Simulation summary

* InO3Sc (Cm): DFT (r2SCAN) (remark: doubtful: it includes the strain energy of another functional's geometry) ΔE_f -2.79 eV atom⁻¹
* O3RuSr (I4/mcm), -0.8% biaxial strain in the (001) plane: DFT-PBE DOS within ~0.2 eV of E_F 0.443 states/eV per atom, degree of spin polarisation around E_F -30.84 %, largest local spin magnetic moment μ_spin 1.280 μB, strain-induced change in total energy 1.715 meV/atom, average in-plane stress (tensile positive) -2.402 GPa; vs lab value: unstrained O3RuSr (perovskite, Pnma): ordered moment 1.4 μB (for Ru, neutron diffraction)
* AlAs5In6Sb2 (Cm), +1% uniaxial strain along [010]: DFT-PBEsol length of lattice vector a 14.44 angstrom, b 4.394 angstrom, unit-cell edge length c 12.96 angstrom, density 5.412 g/cm³, mean distance to the closest neighbouring atom 2.619 angstrom, minimum first-shell coordination distance d_min of Sb 2.670 angstrom
* O6PbSnTi2 (P4/mmm): DFT-PBE harmonic mean of the directional hole effective masses 0.368 m_0
* γ′-Fe4N (Pm-3m): DFT-PBE (remark: doubtful: it includes the strain energy of another functional's geometry) ΔE_f -0.05 eV atom⁻¹; vs lab value: formation enthalpy -2.6 kcal/mol, or -0.0225 eV/atom (γ' face-centred cubic)
* InS (R3m): DFT (LDA) (remark: without LO-TO splitting) top zone-centre optical mode 299 cm-1; vs lab value: InS (Pnnm): highest zone-centre phonon 317.6 cm⁻¹ (single crystal, 300 K, Raman scattering)
* Sr2AlNbO6 (I4/m): DFT-PBEsol density 5.537 g/cm³, mean distance to the closest neighbouring atom 2.075 angstrom, length of lattice vector a 5.492 angstrom, unit-cell edge length c 7.777 angstrom, mean Al-site bond distance (CN = 6) 1.915 angstrom
* Sc3AlN4 (Cmmm), -0.8% biaxial strain in the (001) plane: HSEsol theoretical VBM–CBM gap 1.15 eV
* Au5Cu3Sn8 (C2/m), +0.75% biaxial strain in the (001) plane: DFT (r2SCAN) DOS within ~0.4 eV of E_F 0.334 states/eV per atom, strain-induced change in total energy 0.965 meV/atom, average in-plane stress (tensile positive) 0.911 GPa
* ordered Sn0.25Ge0.75 (R3m), +2% uniaxial strain along [0001]: GFN1-xTB (tight binding) volume 26.4 Å^3/atom
* CdMg3O6Zn2 (Pm), -2.4% uniaxial strain along [010]: DFT (r2SCAN) longest Mg–X distance (X = first-shell neighbor) 2.000 angstrom, avg. transverse strain ε_T 0.816 %
* CrInO6Zn3 (R3m): PBE+U length of lattice vector a 3.345 angstrom, unit-cell edge length c 42.18 angstrom
* CdZnO2 (P3m1), -1.5% biaxial strain in the (0001) plane: DFT (LDA) volume 13.2 Å^3/atom
* InN3Sc2 (P-3m1), +3% biaxial strain in the (0001) plane, other dimensions held: CHGNet 0.3.0 (machine-learned potential) strain-induced change in total energy 24.77 meV/atom, average in-plane stress (tensile positive) 10.48 GPa
* BaCaZr2O6 (Amm2), on the lattice of BaSrZr2O6: DFT (LDA) (remark: doubtful) harmonic mean of the directional hole effective masses 1.820 m_0
* LaRe3Si2 (P6/mmm), +2% biaxial strain in the (0001) plane: DFT-PBEsol average in-plane stress (tensile positive) 6.396 GPa
* Ga2S2Se (Imm2), +2.4% biaxial strain in the (100) plane, other dimensions held: DFT-PBE (remark: without LO-TO splitting) top zone-centre optical mode 323 cm-1
* AlKO2 (Fd-3m), on the lattice of RbAlO2: DFT-PBE mean distance to the closest neighbouring atom 2.162 angstrom, mean K-site bond distance (CN = 20) 3.429 angstrom
* Ge3Sb4 (P6_3/m): PET-OMAD-S (machine-learned potential) G_VRH 9.96 GPa, VRH Young's modulus 26.82 GPa, elastic stiffness coefficient c11 36.75 GPa, elastic stiffness coefficient c12 20.89 GPa, elastic stiffness coefficient c13 25.82 GPa, elastic stiffness coefficient c33 51.15 GPa
* O4SiTi (F-43m): LAK volume 20.7 Å^3/atom
* As2B3GaN2 (P3m1): GFN1-xTB (tight binding) volume 12.2 Å^3/atom
* Fe7Ni (C2/m): DFT-PBE DOS within ~0.2 eV of E_F 0.891 states/eV per atom, degree of spin polarisation around E_F -1.71 %, largest local spin magnetic moment μ_spin 2.534 μB
* O5Ta2 (Cmmm): r2SCAN+rVV10 (remark: doubtful: it includes the strain energy of another functional's geometry) ΔE_f -3.13 eV atom⁻¹; vs lab value: O5Ta2 (β, orthorhombic): formation enthalpy -2047.3 kJ/mol
* HfS8VZr2 (C2/m): revPBE DOS within ~0.4 eV of E_F 0.309 states/eV per atom, degree of spin polarisation around E_F 77.95 %, largest local spin magnetic moment μ_spin 1.013 μB
* ordered Ga0.2Al0.8Sb (Imm2), -0.75% biaxial strain in the (100) plane: DFT-PBEsol longest Ga–X distance (X = first-shell neighbor) 2.653 angstrom, strain perpendicular to the (100) plane 0.499 %
* MnNd2O4 (Fmmm): DFT-PBEsol (remark: doubtful: the average over energy may be far from the value at the Fermi level itself, and can even change the other way) DOS within ~0.4 eV of E_F 1.593 states/eV per atom
* Ba3Sn2 (P4_32_12), -1% uniaxial strain along [001]: DFT (r2SCAN) length of lattice vector a 6.685 angstrom, unit-cell edge length c 17.88 angstrom, density 5.398 g/cm³, mean distance to the closest neighbouring atom 3.336 angstrom, minimum first-shell coordination distance d_min of Ba 3.541 angstrom, longest Ba–X distance (X = first-shell neighbor) 4.655 angstrom
* ordered NbSe0.5Te1.5, nanosheet, +0.8% uniaxial strain along a shortest lattice vector: WC DOS within ~0.2 eV of E_F 0.897 states/eV per atom
* ordered CdS0.5Se0.5 (P3m1), +0.5% biaxial strain in the (0001) plane: HSE06@PBE theoretical VBM–CBM gap 1.45 eV
* In2GaP3 (P3m1): DFT-PBEsol volume 23.6 Å^3/atom
* corundum-type In2O3 (R-3c), +1% biaxial strain in the (10-10) plane, other dimensions held: DFT-PBE (remark: doubtful) harmonic mean of the directional hole effective masses 1.707 m_0, strain-induced change in total energy 2.298 meV/atom
* Ga2AlAs3 (C2221): SevenNet-0 (machine-learned potential) volume 23.7 Å^3/atom